{"formula": "simple cubic Sb", "xc": "LDA+SOC", "V/N [Å^3/atom]": 28, "experimental value": "volume 31.55 Å³/atom (diffraction)"}
{"formula": "Ir2Co3Ni", "sg": "C2/m", "case": "+1.2% uniaxial strain along [001]", "xc": "PBEsol", "a-axis length [Å]": 10.92, "length of lattice vector b [Å]": 2.591, "lattice constant c [Å]": 5.164, "density [g/cm³]": 14.46, "mean nearest-neighbour distance [Å]": 2.514, "shortest Ir–X distance (X in the first shell) [Å]": 2.515}
{"formula": "α-quartz GeO2", "xc": "PBEsol", "remark": "without LO-TO splitting", "highest optical phonon frequency at Γ [cm⁻¹]": 902, "experimental value": "highest zone-centre phonon 960 cm⁻¹ (Raman)"}
{"formula": "HfF2I2", "sg": "Cmmm", "case": "under uniaxial strain of +0.8% in the [100] direction", "xc": "HSE06@PBE", "computed minimum direct energy gap [eV]": 2.963}
{"formula": "In2CO", "sg": "P4/mmm", "case": "(001) biaxial strain, ε = +2%", "xc": "MS2", "electronic DOS in a window of about ±0.2 eV centered on the Fermi energy [states/eV per atom]": 0.148}
{"formula": "CuNi2O3", "sg": "I4/mmm", "xc": "PBE", "density [g/cm³]": 6.713, "mean nearest-neighbour distance [Å]": 2.060}
{"formula": "HfNbO4", "sg": "P-4m2", "xc": "r2SCAN", "electronic DOS in a window of about ±0.2 eV centered on the Fermi energy [states/eV per atom]": 0.661}
{"formula": "TaNbO5", "sg": "P2_1/m", "case": "(001) biaxial strain, ε = +1.6%", "xc": "HSE06@PBE", "computed minimum direct energy gap [eV]": 4.929}
{"formula": "Nd2PdO4", "sg": "I4/mmm", "xc": "PBEsol", "E_f [eV/atom]": -2.6}
{"formula": "TlGaPAs", "sg": "Pmm2", "case": "cell parameters taken from InGaPAs", "xc": "PBEsol", "incompressibility [GPa]": 72}
{"formula": "MoSe2", "case": "nanosheet, cell parameters taken from MoS2", "xc": "PBE", "frequency of the lowest Γ-point optical mode (negative values denote imaginary frequencies) [cm⁻¹]": 165.4}
{"formula": "Ga3P2As", "sg": "P-3m1", "xc": "PET-OMAD-S (machine-learned potential)", "E_f [eV/atom]": -0.1}
{"formula": "gamma-Sn3N4", "xc": "PBE", "electron effective mass m* [m0]": 0.08}
{"formula": "RhCu3", "sg": "Cmme", "case": "under 2 GPa", "xc": "PET-OMat-S (machine-learned potential)", "V/N [Å^3/atom]": 13}
{"formula": "TaRuNiAl", "sg": "P4mm", "xc": "r2SCAN", "E_f [eV/atom]": -0.5}
{"formula": "Na3As-type Na3Sb", "case": "ε_biax = +1.5% in the (0001) plane, all other strains zero", "xc": "HSE06", "computed band-gap energy [eV]": 1.0, "experimental value": "unstrained Na3Sb (α, P63/mmc): band gap 1.1 eV"}
{"formula": "cubic perovskite CaRuO3", "case": "cell parameters taken from SrRuO3", "xc": "PBEsol", "electronic DOS in a window of about ±0.2 eV centered on the Fermi energy [states/eV per atom]": 0.481, "spin polarization near E_F [%]": 2.72, "max. atomic spin moment m_s [μB]": 1.273}
{"formula": "NaCl-type HfC", "xc": "PBEsol", "isotropic Poisson ratio (VRH)": 0.199, "longitudinal sound velocity v_l (polycrystalline) [km/s]": 6.285, "S-wave velocity of the polycrystalline material [km/s]": 3.853, "Debye temperature from elastic constants [K]": 549.9, "experimental value": "Poisson's ratio 0.166 (ceramic), Debye temperature 549 K (calorimetric, per gram-atom of alloy, low-temperature heat capacity)"}
{"formula": "ZrVSi2", "sg": "Pmmm", "case": "cell parameters taken from NbVSi2", "xc": "r2SCAN", "electronic DOS in a window of about ±0.2 eV centered on the Fermi energy [states/eV per atom]": 0.571}
{"formula": "In6P2NAs3", "sg": "P31m", "xc": "MACE-MPA-0 (machine-learned potential)", "remark": "without LO-TO splitting", "highest optical phonon frequency at Γ [cm⁻¹]": 426}
{"formula": "LiHTe", "sg": "Pmc2_1", "xc": "PBE", "density [g/cm³]": 3.164, "mean nearest-neighbour distance [Å]": 2.069, "a-axis length [Å]": 6.868, "length of lattice vector b [Å]": 4.551, "lattice constant c [Å]": 9.102, "avg. 1NN shell distance (Te site) [Å]": 1.680}
{"formula": "ordered Sn0.75Si0.25O2", "sg": "R-3", "xc": "PBE", "frequency of the lowest Γ-point optical mode (negative values denote imaginary frequencies) [cm⁻¹]": 90.39}
{"formula": "MnFeNi2", "sg": "Pmmm", "case": "+2% biaxial strain in the (100) plane", "xc": "MEAM (force field)", "V/N [Å^3/atom]": 12}
{"formula": "galena (PbS)", "sg": "Fm-3m", "case": "+3% uniaxial strain along [110]", "xc": "PBE", "remark": "doubtful: the gap is so narrow that the bands may be crossed or inverted", "computed minimum direct energy gap [eV]": 0.288, "experimental value": "unstrained PbS (rocksalt, Fm-3m): smallest direct gap 0.41 eV (300 K, direct)"}